Simulation summary

| Formula | Symmetry | Functional | Volume [Å^3/atom] | observed |
|---|---|---|---|---|
| Sr5Cu6O14 | P-1 | r2SCAN+U | 14 | - |
| Ba₂CeThAs₄ | Imma, orthorhombic | r2SCAN+rVV10 | 31 | - |
| Y2CS | R-3m | DFT (r2SCAN) | 19 | - |
| La₃Ga₅O₁₂ | Ia-3d, cubic | hybrid DFT (HSE06) | 13 | - |
| MnFeAl2 | I4/mmm | DFT (r2SCAN) | 13 | - |
| LiTlS2 | I-42d | r2SCAN+rVV10 | 23 | - |
| NbSbO4 | Pna21 | r2SCAN+rVV10 | 13 | volume 13.47 Å³/atom (diffraction) |
| Na₂TlW₂Mo₂O₁₂ | P4₂/nnm, tetragonal | DFT (r2SCAN) | 12 | - |
| InN | P4₂/mnm, tetragonal | DFT (r2SCAN) | 16 | InN (P63mc): volume 15.39 Å³/atom (diffraction) |
| Al₃Te₅ | P2₁, monoclinic | DFT (r2SCAN) | 35 | - |
| Y₅Sn₂Te₅ | I4/mmm, tetragonal | DFT (r2SCAN) | 30 | - |
| Cs₆Ba₂Pd | P-3m1, trigonal | r2SCAN+rVV10 | 82 | - |
| CsPtBS₃ | Cmcm, orthorhombic | HSEsol | 26 | - |
| Y₃Te₅ | Pmmm, orthorhombic | r2SCAN+rVV10 | 31 | - |
| CsCl-type ScPt | - | DFT (PBEsol) | 17 | volume 17.48 Å³/atom (diffraction) |
| Ba2CuReN4 | P21/m | DFT (r2SCAN) | 17 | - |
| Pb2LaCu3O7 | Pmmm | DFT (r2SCAN) | 13 | - |
| YAg₃S₃ | R-3, rhombohedral | DFT (r2SCAN) | 21 | - |
| ScOF | P-6m2, hexagonal | DFT (r2SCAN) | 14 | ScOF (P21/c): volume 11.46 Å³/atom (diffraction) |
| biphenyl (C₁₂H₁₀) | - | HSE06+D3 | 9 | - |
| FeCoB₂ | I-4m2, tetragonal | DFT (r2SCAN) | 8 | - |
| In₄S₃ | Pnnm, orthorhombic | r2SCAN+rVV10 | 25 | - |
| Os₄Te₃Se₅ | R3, rhombohedral | r2SCAN+rVV10 | 19 | - |
| Pb₂Ga₄SiO₁₀ | Fdd2, orthorhombic | DFT (r2SCAN) | 16 | - |